At the DFT-LDA level, AlBNAs [R3m] shows a C33 of 364.5 GPa, a C44 of 73.17 GPa, a ν (Hill average) of 0.227, a polycrystalline longitudinal sound velocity of 8.340 km s⁻¹, a v_t (polycrystal) of 4.954 km s⁻¹ and a θ_D^el of 710.3 K. According to DFT (PBEsol), HfZr2CN2 [P-3m1] has a C33 of 445.7 GPa, a C44 of 196.7 GPa, an orientationally averaged unscreened plasma frequency of 6.891 eV, an unscreened plasma energy in the basal plane of 7.137 eV, an unscreened plasma frequency along c of 6.369 eV and a direction-averaged ρλ of 9.083 10⁻¹⁶ Ω m². At the r2SCAN meta-GGA level, TiB2 (titanium diboride) [P6/mmm] (keeping the MgB2 lattice) shows a C33 of 294.7 GPa, a C44 of 169.2 GPa, an orientationally averaged unscreened plasma frequency of 3.559 eV, an unscreened plasma energy in the basal plane of 3.559 eV, an unscreened plasma frequency along c of 3.560 eV and a direction-averaged ρλ of 24.27 10⁻¹⁶ Ω m². In the lab, unstrained TiB2 (P6/mmm) shows a C33 of 440 GPa (single crystal) and a C44 of 260 GPa (single crystal, dynamic resonance). According to DFT (PBEsol), ordered Sc0.5Al0.5N [P3m1] has a C33 of 172.8 GPa, a C44 of 74.20 GPa, a ν (Hill average) of 0.330, a polycrystalline longitudinal sound velocity of 8.503 km s⁻¹, a v_t (polycrystal) of 4.287 km s⁻¹ and a θ_D^el of 621.3 K. At the DFT (PBEsol) level, ordered Sc0.5In0.5N [R3m] (biaxially strained by +1.6% in the (0001) plane) shows a C33 of 205.8 GPa, a C44 of 39.39 GPa, a total energy per atom referenced to zero strain of 6.184 meV per atom, an average in-plane stress (σ_xx + σ_yy)/2 (tensile > 0) of 4.167 GPa, a ν (Hill average) of 0.337 and a polycrystalline longitudinal sound velocity of 6.094 km s⁻¹. According to DFT-LDA, delafossite copper scandium oxide [R-3m] has a C33 of 432.4 GPa, a C44 of 18.28 GPa, a ν (Hill average) of 0.366, a polycrystalline longitudinal sound velocity of 6.863 km s⁻¹, a v_t (polycrystal) of 3.158 km s⁻¹ and a θ_D^el of 461.1 K. At the DFT (PBEsol) level, HfNbN [P4/nmm] shows a C33 of 417.2 GPa, a C44 of 106.0 GPa, an orientationally averaged unscreened plasma frequency of 4.766 eV, an unscreened plasma energy in the basal plane of 5.142 eV, an unscreened plasma frequency along c of 3.905 eV and a direction-averaged ρλ of 12.31 10⁻¹⁶ Ω m². At the DFT (PBEsol) level, ordered Al0.75Ga0.25N [P-4m2] shows a C33 of 278.8 GPa, a C44 of 171.4 GPa, a ν (Hill average) of 0.257, an empirical-model Hv of 17.43 GPa, a polycrystalline longitudinal sound velocity of 9.374 km s⁻¹ and a v_t (polycrystal) of 5.365 km s⁻¹. According to DFT (PBEsol), ordered In0.5Al0.5N [R-3m] has a C33 of 469.1 GPa, a C44 of 121.4 GPa, a ν (Hill average) of 0.240, a polycrystalline longitudinal sound velocity of 7.635 km s⁻¹, a v_t (polycrystal) of 4.463 km s⁻¹ and a θ_D^el of 674.5 K. According to DFT (PBEsol), PbCdSe2 [R-3m] has a C33 of 86.50 GPa, a C44 of 30.17 GPa, a ν (Hill average) of 0.325, a polycrystalline longitudinal sound velocity of 3.486 km s⁻¹, a v_t (polycrystal) of 1.774 km s⁻¹ and a θ_D^el of 201.7 K. According to DFT (PBEsol), rutile GeO2 [P42/mnm] (+1% biaxial strain in the (001) plane) has a C33 of 539.2 GPa, a C44 of 135.7 GPa, a total energy per atom referenced to zero strain of 1.862 meV per atom, an average in-plane stress (σ_xx + σ_yy)/2 (tensile > 0) of 3.372 GPa, a ν (Hill average) of 0.244 and a polycrystalline longitudinal sound velocity of 7.917 km s⁻¹. Experimentally, unstrained GeO2 (P42/mnm) has a C33 of 599.4 GPa (single crystal, ultrasonics) and a C44 of 161.5 GPa (single crystal, ultrasonics). Experimentally, unstrained GeO2 (rutile, P42/mnm) has a Poisson's ratio of 0.256 (293 K, Hill average of single-crystal elastic constants, ultrasonic pulse) and a longitudinal speed of sound of 8.56 km/s (298 K). According to DFT (PBEsol), Ag2CuSn [I-4m2] has a C33 of 128.8 GPa, a C44 of 37.46 GPa, an orientationally averaged unscreened plasma frequency of 6.637 eV, an unscreened plasma energy in the basal plane of 7.061 eV, an unscreened plasma frequency along c of 5.694 eV and a direction-averaged ρλ of 12.31 10⁻¹⁶ Ω m².